- Sc3RhGaAl2SnGe (Pm): r2SCAN formation energy from the elements -0.8 eV per atom
- Zn2CdMgO4 (I-4m2, no. 119): LDA (remark: doubtful: it includes the strain energy of another functional's geometry) formation energy from the elements -1.7 eV per atom
- Mg3YCu8 (Cm), Mn substituting for Cu (site 1 of 4), 1 in 24: r2SCAN unit-cell edge length a 8.653 Å, unit cell dimension b 4.988 Å, c lattice constant 8.745 Å, average nearest-neighbor distance at the 6-coordinate dopant site 2.563 Å, per-atom volume change ΔV/V0 0.987 %
- Pd2Si (P31m, no. 157), Ni on the Si site (NiSi) (site 2 of 2), 1 out of 9: HSE06 (remark: doubtful) energy of substitution 2.6 eV
- MnTaTi, (110)-oriented film, slab thickness of about 11 Å: LDA electronic DOS in a window of about ±0.2 eV centered on the Fermi energy 0.833 states/eV per atom
- (001)-oriented SnHf2 surface (I4/mmm, no. 139), 14.4 Å thin film: vdW-DF-C09 work function Φ 3.4 eV
- Ba2Ge2AsP3 (C2, no. 5): PBEsol+D3(BJ) volume 25 Å3/atom
- WMoSc4O12 (Amm2, no. 38): HSE06 theoretical E_gap 4.7 eV
- (110)-oriented CuNi3Fe2 surface (P4/mmm, no. 123), 5.3 Å thin film: HSE06 (remark: doubtful) electron spin polarization in an energy window around EF 17.81 %
- (100)-oriented PbB2Se4 surface (I422, no. 97), 14.8 Å thin film: MACE-MPA-0 (machine-learned potential) surface energy γ 0.2 J m-2
- InGeO3 (P-31m), (10-10) surface, 9.2 Å film: SevenNet-0 (machine-learned potential) surface energy γ 0.8 J m-2
- SrAu2In (P63/mmc): BEEF-vdW electronic DOS in a window of about ±0.4 eV centered on the Fermi energy 0.476 states/eV per atom
- Mg4Ir2GeSi (P-6m2), (11-20) surface, 4.2 Å film: HSE06 work function Φ 3.9 eV
- tetragonal zircon VBiO4 (I4_1/amd, no. 141), W on the vanadium site (W_V), 25% W doping: PBEsol (remark: doubtful) cell spin magnetic moment 0.327 μ_B, maximum atom-resolved spin moment 0.072 μ_B
- (001)-oriented monazite-type SrSeO4 surface, 10.4 Å thin film: LAK electron affinity (EA) 3.1 eV
- Ru4Mo3W (P-6m2, no. 187): PBEsol lowest Γ-point phonon frequency excluding acoustic modes (imaginary reported as negative) 54.12 cm^-1
- BaAu2GaGe (P4/nmm): PET-OMat-S (machine-learned potential) formation energy from the elements -0.6 eV per atom
- (010)-oriented AgRbH2Br4 surface (I222, no. 23), 8.1 Å thin film: LDA theoretical minimum direct band gap 3.443 eV
- Ta3Rh (Pm-3n), neutral Rh vacancy, 32-atom cell: r2SCAN average outward displacement of the defect's nearest neighbors -0.003 Å, largest displacement of a host atom 0.011 Å
- Y2Ni7 (R-3m): r2SCAN volume 14 Å3/atom
- HgPH3 (P2_1/m, no. 11), atomically thin sheet, 1-layer: LDA electron affinity (EA) 3.2 eV
- monoclinic Gd2O3 (C2/m, no. 12), Ba on the Gd site (BaGd) (site 2 of 3), 1 out of 12: HSE06 theoretical width of the largest electronic gap close to EF 3.200 eV, theoretical HOMO-LUMO gap 1.824 eV, cell spin magnetic moment 76 μ_B, maximum atom-resolved spin moment 6.936 μ_B [experiment: Gd2O3 (C2/m): optical gap 5.1 eV (roughly, at an unstated temperature, by electron energy-loss spectroscopy, on a thinned polycrystal)]
- Ba2TiSe4 (P21/m), neutral O interstitial, 28-atom cell: r2SCAN largest displacement of a host atom 0.866 Å
- PtNi2F8, (001)-oriented film, ~8 Å thick, indexed on the ordered crystal's axes: r2SCAN (remark: not the ground state) maximum atom-resolved spin moment 1.727 μ_B
- In5P4Sb (Cm, no. 8), neutral antisite Sb on the In sublattice (SbIn) (site 4 of 5), 30-atom supercell, referenced to the pure elements: LDA (remark: doubtful: it includes the strain energy of another functional's geometry) defect formation enthalpy ΔHf 1.8 eV
- ZnRh3Ca2 (R-3m, no. 166), neutral Ca vacancy (VCa), 24 atoms per supercell: HSE06 electronic DOS in a window of about ±0.4 eV centered on the Fermi energy 0.497 states/eV per atom
- Pt3NiRh3 (Cmcm, no. 63): PBEsol density 16.39 g/cc, mean NN distance 2.653 Å, unit-cell edge length a 3.804 Å, unit cell dimension b 26.69 Å, c lattice constant 3.802 Å, average distance between Ni and its 12 nearest neighbours 2.686 Å
- orthorhombic TiCaO3, Ta on the Ti site (TaTi), 1 out of 8: PBEsol (remark: doubtful) cell spin magnetic moment 0.162 μ_B, maximum atom-resolved spin moment 0.021 μ_B
- Sn2CdI6 (C2/m, no. 12): LDA mh* (harmonic average over directions) 0.802 mₑ
- HfSTe (P3m1, no. 156): HSE06+D3(BJ) theoretical E_gap 0.3 eV
- YC2 (C2/m, no. 12), N on the C site (NC) (next to 1 C), 1 out of 16: BLYP electronic DOS in a window of about ±0.4 eV centered on the Fermi energy 0.145 states/eV per atom
- GaInPAs (R3m, no. 160), neutral As vacancy (VAs) (site 2 of 4), 48-atom supercell, referenced to the pure elements: vdW-DF-C09 (remark: doubtful: it includes the strain energy of another functional's geometry) defect formation enthalpy ΔHf 1.7 eV